Simulation summary

BEEF-vdW run on CsRb2KF4 (P4/mmm, no. 123) finished: volumetric mass density = 3.44 g/cm^3
r²SCAN run on BaY2NiO5 (P4/mbm, no. 127) finished: average volume per atom = 13 Å³ per atom; vs experiment: BaY2NiO5 (Immm): volume = 13.63 Å³/atom (294 K, diffraction)
r2SCAN+rVV10 run on CdZnSeS (P3m1, no. 156) finished: E_form = -0.8 eV per atom
r²SCAN run on Ni2Si (P-62m), no spin finished: E_form = -0.5 eV per atom; vs experiment: Ni2Si (δ, orthorhombic, Pnma): formation enthalpy = -33.6 kcal/mol
HSE06 run on Tl2Zn3O4 (C2/c) finished: computed direct band gap = 2.87 eV
r²SCAN run on Pb(AsF6)F3 (C2/c) finished: computed electronic band gap = 1.4 eV
r²SCAN run on LaOBr (P4/nmm) finished: average volume per atom = 22 Å³ per atom; vs experiment: volume = 21.07 Å³/atom (diffraction)
HSE06 run on AgGeI3 (P3m1) finished: computed electronic band gap = 1.2 eV
PBE run on BaTh2RhIr2 (Cmcm, no. 63) finished: density of states at the Fermi energy = 0.48 per eV per atom
r²SCAN run on ThCu2Sn (P63/mmc), (10-12) surface finished: adsorption energy of intact CH4 (r²SCAN) = -0.27 eV
r2SCAN+rVV10 run on Li2MgCl4 (Imma) finished: E_form = -2.2 eV per atom
r²SCAN run on NaSr2GdO4 (Cmmm) finished: magnetization M = 0.0 μ_B/atom
r²SCAN run on Pd2ZrAl (R-3m) finished: E_form = -0.8 eV per atom
r²SCAN run on Sr2Pd6Sb (C2/m, no. 12) finished: bulk elastic modulus = 97 GPa
LDA run on DyCu2Si2 (I4/mmm) finished: volumetric mass density = 7.78 g/cm^3, density of states at the Fermi energy = 0.24 per eV per atom
the learned potential PET-MAD, at its own relaxed structure and not DFT's run on Ca2AcCu2Si2 (Immm, no. 71) finished: volume V after geometry optimisation with a machine-learned force field = 23.93 Å³ per atom, MLFF-predicted E_form after MLFF relaxation = -0.427 eV per atom, MLIP energy above competing phases (MLIP-relaxed structures) = 60 meV atom⁻¹
r²SCAN run on Cs5ScTh(AsO4)4 (P3m1, no. 156) finished: average volume per atom = 20 Å³ per atom
r²SCAN run on Pd3Bi2S2(211) (I2_13, no. 199) finished: surface energy per unit area = 0.7 J m⁻²
r²SCAN run on LuIrGe2(001) (Immm, no. 71) (remark: on (001), nearest to Ge and Lu) finished: r2SCAN final-state (FS) energy of CH4 split into neighbouring adsorbates = 0.15 eV
r2SCAN+rVV10 run on Tl2Cu2ThSe4(001) (C2/m, no. 12) finished: E_vac − E_VBM (semilocal DFT) = 3.88 eV, χ (semilocal DFT) = 2.68 eV
r²SCAN run on KLi5O3 (P4/nmm, no. 129) finished: magnetization M = 0.0 μ_B/atom
r²SCAN run on CH2O2 (Pna21) finished: optical dielectric constant calculated with r2SCAN = 2.13
r²SCAN run on Lu2O2S (P-3m1, no. 164) finished: G = 76 GPa, Young modulus = 193 GPa
r²SCAN run on CaDySi (Pnma) finished: average volume per atom = 27 Å³ per atom